DFT results

orthorhombic KW2O2Br6 in #71
functional: HSE06
magnitude of the largest W magnetic moment within atomic spheres: 0.62 μB

TlAg2CeBr6 in R3
functional: HSE06
magnitude of the largest Ce magnetic moment within atomic spheres: 0.99 μB

monoclinic Rb3CeY2O6 in #12
functional: HSE06
magnitude of the largest Ce magnetic moment within atomic spheres: 0.93 μB

Ca2MnO4 in Cmce
functional: HSE06
magnitude of the largest Mn magnetic moment within atomic spheres: 2.53 μB
experiment: Ca2MnO4 (K2NiF4 type): ordered moment = 2 μB (for Mn, neutron diffraction)

orthorhombic Mn3V2O8 in #64
functional: HSE06
magnitude of the largest Mn magnetic moment within atomic spheres: 4.18 μB
experiment: ordered moment = 3.9 μB (for Mn, 3.04 K, neutron powder diffraction)

rhombohedral NiSiF6·6H2O in #148
functional: HSE06
magnitude of the largest Ni magnetic moment within atomic spheres: 1.75 μB

AcCoRhO6 in P312
functional: HSE06
magnitude of the largest Rh magnetic moment within atomic spheres: 1.14 μB
magnitude of the largest O magnetic moment within atomic spheres: 0.21 μB
magnitude of the largest Co magnetic moment within atomic spheres: 0.13 μB

triclinic FeTi5(PO4)6 in #1
functional: HSE06
magnitude of the largest Fe magnetic moment within atomic spheres: 3.45 μB
magnitude of the largest Ti magnetic moment within atomic spheres: 1.25 μB

monoclinic Li3MnNbO6 in #5
functional: HSE06
magnitude of the largest Mn magnetic moment within atomic spheres: 2.63 μB

monoclinic CdTcO4 in #15
functional: HSE06
magnitude of the largest Tc magnetic moment within atomic spheres: 0.43 μB

orthorhombic Rb2CrI2Cl2 in #64
functional: HSE06
magnitude of the largest Cr magnetic moment within atomic spheres: 3.49 μB

(NH4)2V(NH3)Cl5 in Pnma
functional: HSE06
magnitude of the largest V magnetic moment within atomic spheres: 1.62 μB

trigonal Cs3Ag2HgF9 in #164
functional: HSE06
magnitude of the largest Ag magnetic moment within atomic spheres: 0.53 μB
magnitude of the largest F magnetic moment within atomic spheres: 0.16 μB

monoclinic MgTaF6 in #12
functional: HSE06
magnitude of the largest Ta magnetic moment within atomic spheres: 0.41 μB

monoclinic GdYb2VO6 in #12
functional: HSE06
magnitude of the largest Gd magnetic moment within atomic spheres: 6.84 μB
magnitude of the largest V magnetic moment within atomic spheres: 1.43 μB
magnitude of the largest Yb magnetic moment within atomic spheres: 0.94 μB

monoclinic SrLaCrSnO6 in #7
functional: HSE06
magnitude of the largest Cr magnetic moment within atomic spheres: 2.45 μB

monoclinic Tl2HgMnCl6 in #12
functional: HSE06
magnitude of the largest Mn magnetic moment within atomic spheres: 4.45 μB

rhombohedral Cs3Be2F8 in #166
functional: HSE06
magnitude of the largest F magnetic moment within atomic spheres: 0.15 μB

Tl2Co(H2P2O7)2·2H2O in P-1
functional: HSE06
magnitude of the largest Co magnetic moment within atomic spheres: 2.66 μB

monoclinic CsYCoCl6 in #5
functional: HSE06
magnitude of the largest Co magnetic moment within atomic spheres: 2.70 μB

monoclinic NaRuO2 in #12
functional: HSE06
magnitude of the largest Ru magnetic moment within atomic spheres: 0.68 μB

rhombohedral Ba2La2MnW2O12 in #166
functional: HSE06
magnitude of the largest Mn magnetic moment within atomic spheres: 4.12 μB

monoclinic SnV3O9 in #9
functional: HSE06
magnitude of the largest V magnetic moment within atomic spheres: 0.63 μB

cubic Rb2UNbO6 in #225
functional: HSE06
magnitude of the largest U magnetic moment within atomic spheres: 0.90 μB